Computed values

CdZn2S3 [Imm2, #44], -0.5% equibiaxial strain in (100) by PET-OMat-S+D3(BJ) (machine-learned potential) => cell volume per atom 21.1 Å^3/atom
Bi2Pd [I4/mmm] by optB88-vdW => cell volume per atom 26.7 Å^3/atom [experiment: volume = 24.46 Å³/atom (diffraction)]
Ge2Sb2SeTe4 [Cm, #8] by MACE-MPA-0 (machine-learned potential) => ΔHf -0.11 eV per atom
HfTi3O8 [Immm], +2.4% biaxial strain in the (001) plane by PBE (remark: doubtful) => electron effective mass m* 1.12 m₀
AgLi7O4 [P2/m, #10] by MACE-MPA-0 (machine-learned potential) => cell volume per atom 13.4 Å^3/atom
CoNiO4, two-dimensional structure, +2% uniaxial strain along the shortest lattice vector, other dimensions fixed by WC => work function 7.77 eV
CuAu-ordered InGaSb2 [P-4m2] by PBEsol => cell volume per atom 31.3 Å^3/atom
Ga2B2N3As [Pmm2, #25] by LDA => cell volume per atom 13.5 Å^3/atom
InAuO [Cmme, #67] by PBE+D3 (remark: doubtful: it includes the strain energy of another functional's geometry) => ΔHf -0.25 eV per atom
2H-Ag, -1.5% equibiaxial strain in (0001) by PET-OMat-S (machine-learned potential) => cell volume per atom 17.6 Å^3/atom [experiment: unstrained Ag (P63/mmc): volume = 17.81 Å³/atom (diffraction)]
HfSiC2 [P3m1, #156] by PBE => lowest Γ-point phonon frequency excluding acoustic modes (imaginary reported as negative) 33.64 cm-1
LiCuHgI4 [P222, #16] by MACE-MPA-0 (machine-learned potential) => Voigt–Reuss–Hill shear modulus 5.46 GPa, VRH-averaged elastic modulus E 14.45 GPa